Simulation summary

| crystal | symmetry | case | functional | result | measured |
|---|---|---|---|---|---|
| In3AlP4 | I-42m | on the lattice of In3AlAs4 | LDA | calculated smallest direct gap 0.567 eV | In3AlP4 (alloy, P63mc): band gap 2.05 eV (nanostructure, 300 K, cathodoluminescence) |
| Mg2STe | P3m1 | -2% uniaxial strain along [0001] | sX-LDA | calculated smallest direct gap 2.097 eV; energy relative to the unstrained cell 1.892 meV/atom; uniaxial stress, positive in tension -1.120 GPa | - |
| AgCuHgGeTe4 | I-4 | - | HSEsol | calculated smallest direct gap 0.281 eV | - |
| rhombohedral AuNaICl | No. 160 | - | GGA-PBEsol | calculated smallest direct gap 2.606 eV | - |
| BeIn2SnAs2P2 | C2 | - | HISS+SOC | calculated smallest direct gap 1.667 eV | - |
| trigonal lanthanum yttrium sulfide (La₃YS₆) | No. 156 | - | HSE06 | calculated smallest direct gap 3.115 eV | - |
| trigonal PbCsO₆I | No. 149 | at 10 GPa | r²SCAN | calculated smallest direct gap 2.455 eV | - |
| orthorhombic actinium lutetium selenide (AcLuSe₃) | No. 63 | - | HSE06 | calculated smallest direct gap 1.913 eV | - |